mercury selenide [Pnma]; HSE06+D3; highest Γ-point phonon frequency without LO–TO splitting (HSE06) 232 cm^-1; vs experiment: HgSe (F-43m): highest zone-centre phonon 132 cm⁻¹ (far-infrared reflectivity)
Au2SbAsTe2 [P2_1/c], temperature: 600, bands: hse06, carriers: electrons, doping: 19; perturbation theory (r²SCAN); electronic relative permittivity ε_el provided to AMSET 33.1
ScTa2S6 [P-31m]; r²SCAN+rVV10, from the Fermi surface; average Drude plasma frequency 1.45 eV
Sr4SiAs4 [P-43n]; r²SCAN+rVV10; net spin moment 0.00 μ_B/atom
Li3SrNiBi5 [C2/m]; r²SCAN, for the best-conducting or the mean polarisation; lowest plasmon energy ħω_p (highest-conductivity or averaged polarization) 12.97 eV
In5Pb2Te2 [P4/nmm], (110) surface; r²SCAN+rVV10; WF 3.91 eV
Ba3Hf2TiS9 [P6_3/mmc]; DFT-r2SCAN; average volume per atom 24.3 Å3/atom
MnIrAl4 [Pmmm]; DFT-r2SCAN; largest local moment 2.56 μ_B; J_s 0.00 T; abs(P(E_F)) 0.00 %; E(lowest non-FM order) − E(FM) -95 meV per magnetic atom
Y2InSbO7 [Imma], wavelength: 248, thickness: 2000, diameter: 50, bias: 3, gap: HSE06, bands: semilocal; HSE06, with r²SCAN's spin-orbit correction; theoretical photodiode band gap 4.03 eV
In2Ga2SnTe4 [C2]; r²SCAN+rVV10; average volume per atom 33.2 Å3/atom
zinc selenide; DFT-HSE06; theoretical energy gap 2.33 eV; vs experiment: band gap 2.6 eV (300 K)
Sc3B3N [P-3m1]; DFT-r2SCAN; bulk modulus B_0 163 GPa